First-principles data

Q: What does PET-MAD-S 1.6 (machine-learned potential) give for SrPbCu2As2 (strontium lead copper arsenide) [P-3m1, No. 164]?
A: The lowest optical phonon at the zone centre (negative if imaginary) is 37.71 cm⁻¹.

Task: estimate the HSE06 result for bismuth(III) sulfide [P31c, No. 159] (-1.6% biaxial strain parallel to (0001)).
Answer: strain normal to the (0001) plane 0.278 %

Q: What does PBEsol give for ordered ZnS0.25Se0.75 [Pc, No. 7]?
A: The energy relative to the Pmn21 order is 1.906 meV/atom.

Q: What does r²SCAN give for AuSn5Sb4 (gold tin antimonide) [I4/mmm, No. 139]?
A: The volume is 28 Å³/atom.

Q: What does SCAN+rVV10 give for the Mg-Ti-Ru compound MgTi3Ru4 [R-3m, No. 166] (+1% biaxial strain parallel to (0001))?
A: The theoretical band gap is 0.0 eV.

Task: estimate the PBEsol result for Ta3Pt2 [I4/mmm].
Answer: volume 17 Å³/atom

Task: estimate the r²SCAN result for the Fe-Pt-Co-Ni compound Fe4Pt6CoNi [P4/mmm, No. 123].
Answer: density of states within about 0.4 eV of the Fermi level 0.733 states/eV per atom, spin polarisation near the Fermi level -59.03 % and largest spin moment on one atom 3.279 μB

Task: estimate the LDA result for MoTi3Si4C8 [R3m, No. 160] (pressurized to 1.5 GPa).
Answer: density of states within about 0.4 eV of the Fermi level 0.239 states/eV per atom

Task: estimate the LDA result for Bi3Te2S2 [C2/m, No. 12] (remark: doubtful: it includes the strain energy of another functional's geometry).
Answer: energy of formation -0.2 eV/atom

Q: What does r²SCAN give for CsKNa2Te2 (cesium potassium sodium telluride) [P4mm, No. 99]?
A: The volume is 38 Å³/atom.

Q: What does MACE-MPA-0 (machine-learned potential) give for CaPb2Te3 (calcium lead telluride) [Immm, No. 71]?
A: The bulk modulus is 37 GPa.

Task: estimate the r²SCAN result for the Mg-Zr-Co-In compound MgZrCoIn [P4_222, No. 93] (remark: doubtful: it includes the strain energy of another functional's geometry).
Answer: energy of formation 0.0 eV/atom

Q: What does r²SCAN give for MgHg2STe2 [I-4m2, No. 119] (+0.5% biaxial strain parallel to (110))?
A: The volume is 32 Å³/atom.

Task: estimate the HSE06 result for Co6SiSb [P4/mmm, No. 123] (remark: doubtful).
Answer: theoretical band gap 0.0 eV

Task: estimate the BEEF-vdW result for TiNb2TaSi4 (titanium niobium tantalum silicide) [Pmm2, No. 25] (lattice fixed to that of TiMo2TaSi4) (remark: doubtful).
Answer: density of states within about 0.2 eV of the Fermi level 0.461 states/eV per atom

Task: estimate the LDA result for PbRuO3 (lead ruthenium oxide) [P2_1/m, No. 11] (pressurized to 2 GPa) (remark: doubtful).
Answer: mean electron mass 1.06 m_e

Task: estimate the M06-SX result for AlGaBAs3 [Cm, No. 8].
Answer: theoretical smallest direct gap 1.844 eV

Q: What does SevenNet-0 (machine-learned potential) give for the V-Au compound V2Au [C2/m, No. 12]?
A: The energy of formation is -0.1 eV/atom.

Task: estimate the r²SCAN result for ScBiS (scandium bismuth sulfide) [P4/nmm, No. 129].
Answer: theoretical band gap 0.0 eV

Experiment gives SnPtMn (F-43m) a volume of 20.48 Å³/atom (diffraction).
Q: What does HSE06 give for half-Heusler SnPtMn?
A: The volume is 20 Å³/atom.

Q: What does PET-OMat-S (machine-learned potential) give for Ni2Au2Sn3 [Amm2] (remark: without LO-TO splitting)?
A: The top optical phonon is 199 cm-1.

Task: estimate the EAM (force field) result for the Fe-Pt-Ni compound FePtNi2 [P4/mmm, No. 123].
Answer: shear modulus (Hill average) 57.09 GPa, Young's modulus (Hill average) 155.8 GPa, elastic constant C11 231.6 GPa, elastic constant C12 175.9 GPa, elastic constant C13 174.2 GPa and elastic constant C33 216.5 GPa

Task: estimate the r²SCAN result for Sr2AsBr [R-3m, No. 166] (lattice fixed to that of Sr2AsCl).
Answer: mean electron mass 0.41 m_e

Q: What does HSE06 give for MgGd3O (magnesium gadolinium oxide) [R-3m, No. 166]?
A: The volume is 24 Å³/atom.